Calculated properties

SevenNet-0 (machine-learned potential) gives In<sub>3</sub>PSb<sub>2</sub> in #139 (-0.8% uniaxial strain parallel to [100]) an average volume per atom of 27 Å³/atom.

MACE-MPA-0 (machine-learned potential) predicts that InAlO3 in Imma has a K<sub>0</sub> of 179 GPa.

GGA-PBE predicts that Al3PAsSb in P3m1 (remark: doubtful) has an average high-frequency dielectric constant of 10.15.

GGA-PBE predicts that RhO<sub>2</sub> (rhodium dioxide) in #225 has an enthalpy of formation of -0.5 eV/atom. As measured, RhO2 (P42/mnm) has a formation enthalpy of -244.9 kJ/mol (powder, 298.15 K, solid-state EMF cell).

GGA-PBEsol predicts that zinc-blende boron phosphide (-1% uniaxial strain parallel to [110]) has a calculated band gap E<sub>g</sub> of 1.0 eV. In experiments on unstrained BP (zincblende, F-43m), the band gap is 2.1 eV (300 K).

WC predicts that SrTiO3 in P4mm has a calculated minimum vertical band gap of 2.216 eV. Experiment gives SrTiO3 (perovskite, Pm-3m) a smallest direct gap of 3.75 eV (ellipsometry).

GLLB-SC predicts that ordered ScGa<sub>0.5</sub>Al<sub>0.5</sub>O<sub>3</sub> in #187 (pressure: 4 GPa) has a direction-averaged hole mass m<sub>h</sub> (harmonic mean) of 1.309 m₀.

WC gives ZnPbSeTe in #156 a calculated band gap E<sub>g</sub> of 0.5 eV.

SCAN gives ordered Si<sub>0.5</sub>Ge<sub>0.5</sub> in #156 (+1.5% uniaxial strain parallel to [0001]) an E(ε) − E(0) of 3.249 meV/atom and an axial stress under uniaxial loading (tensile positive) of 2.910 GPa.

MACE-MPA-0+D3(BJ) (machine-learned potential) gives ScInO3 in R3c an average volume per atom of 12 Å³/atom.

PET-OMat-S (machine-learned potential) gives GeSc<sub>2</sub>Se<sub>2</sub>Te<sub>2</sub> in #119 ((001) plane strained biaxially by +1.6%) an average volume per atom of 28 Å³/atom.

GGA-PBEsol predicts that YSc2InN4 in I4/mmm has an average volume per atom of 12 Å³/atom.

GGA-PBE predicts that a 2D sheet of MnClI (remark: not the ground state; doubtful) has an ionisation energy of 5.3 eV.

r²SCAN gives ordered In<sub>0.8</sub>Al<sub>0.2</sub>P<sub>0.4</sub>Sb<sub>0.6</sub> in #44 a unit cell dimension a of 4.379 Å, a unit-cell edge length b of 4.409 Å, a unit cell dimension c of 30.99 Å, a theoretical density of 5.070 g/cc, a mean nearest-neighbour distance of 2.661 Å and a smallest first-neighbour distance of aluminum of 2.485 Å.

DFT-LDA gives rock-salt aluminum nitride an average volume per atom of 8 Å³/atom. Measurements on AlN (P63mc) find a volume of 10.43 Å³/atom (diffraction).

GGA-PBEsol gives MoSiC<sub>2</sub> in #115 a density of states at the Fermi energy of 0.679 states/eV per atom and a mean Fermi velocity ⟨v<sub>F</sub>⟩ of 3.972 10⁵ m/s.

GGA-PBEsol gives BiLiSeTe in #31 (+3% uniaxial strain parallel to [001]) a unit cell dimension a of 4.403 Å, a unit-cell edge length b of 11.56 Å, a unit cell dimension c of 4.299 Å, a theoretical density of 6.412 g/cc, a mean nearest-neighbour distance of 2.693 Å and a smallest first-neighbour distance of bismuth of 2.771 Å.

WC predicts that ordered Al<sub>0.25</sub>Ga<sub>0.75</sub>N in #215 (in the unit cell of Sc<sub>3</sub>AlN<sub>4</sub>) has a calculated minimum vertical band gap of 1.079 eV. In experiments on Al0.25Ga0.75N (alloy, P63mc), the band gap is 3.95 eV (film, 106 nm, 300 K, spectroscopic ellipsometry).

WC gives Al<sub>3</sub>CoTaTi in #38 ((010) plane strained biaxially by +1.5%) a density of states within about 0.2 eV of the Fermi energy of 0.471 states/eV per atom.

GGA-PBEsol predicts that PdNi in #166 has a theoretical density of 10.79 g/cc, a mean nearest-neighbour distance of 2.588 Å, a unit cell dimension a of 2.651 Å, a unit cell dimension c of 12.52 Å and a mean bond length between the Pd site and its 12 nearest neighbours of 2.620 Å.

rVV10 gives ordered Sn<sub>0.5</sub>Ge<sub>0.5</sub>S in #31 (pressure: 4 GPa) an average volume per atom of 22 Å³/atom.

DFT-LDA gives GeBi<sub>4</sub>Te<sub>7</sub> in #164 a calculated minimum vertical band gap of 0.338 eV. Experimentally, it has a band gap of 0.21 eV (electrical resistivity).

GGA-PBEsol predicts that Ti2SeS in Pmc21 has an enthalpy of formation of -1.4 eV/atom.

GGA-PBE gives SnV2CGe2 in I-4m2 (on the lattice of SnSi2CGe2) a calculated band gap E<sub>g</sub> of 0.0 eV.

r²SCAN gives a sheet of TaVMo2Se8 (remark: doubtful) a vacuum work function of 5.7 eV.

rSCAN gives RuPt in P4/mmm (+0.8% biaxial strain in the (001) plane) a density of states within about 0.2 eV of the Fermi energy of 1.341 states/eV per atom and a mean Fermi velocity ⟨v<sub>F</sub>⟩ of 4.851 10⁵ m/s.

GGA-PBE gives Cd2HfO4 in Pbam an electron band mass of 0.23 m₀.

GGA-PBEsol predicts that NbSi4C5 in I-4m2 has a theoretical density of 3.979 g/cc, a mean nearest-neighbour distance of 1.913 Å, a unit cell dimension a of 3.120 Å, a unit cell dimension c of 22.75 Å and a mean bond length between the Nb site and its 4 nearest neighbours of 2.070 Å.

GGA-PBE gives Sn<sub>2</sub>NiAg in #164 an enthalpy of formation of -0.1 eV/atom.

GGA-PBEsol gives Ba2SbVO6 in Fm-3m a net spin moment of 0.2 μB/atom.

PBE+U gives Ru<sub>2</sub>VSr<sub>3</sub>O<sub>9</sub> in #194 an average volume per atom of 12 Å³/atom.

Stillinger-Weber (force field) gives hexagonal zinc sulphide ((0001) plane strained biaxially by -2%) (remark: without LO-TO splitting) a highest phonon wavenumber at q = 0 (without LO–TO splitting) of 483 1/cm. Experiment gives unstrained ZnS (F-43m) a highest zone-centre phonon of 276.9 cm⁻¹ (inelastic neutron scattering at room temperature).